Computed values

Q: What does PBEsol give for rutile GeO2 (P42/mnm) (-1% uniaxial strain along [110])?
A: The calculated band gap is 1.62 eV.
In the lab, unstrained GeO2 (rutile, P42/mnm) shows a band gap of 4.6 eV (single crystal, spectroscopic ellipsometry).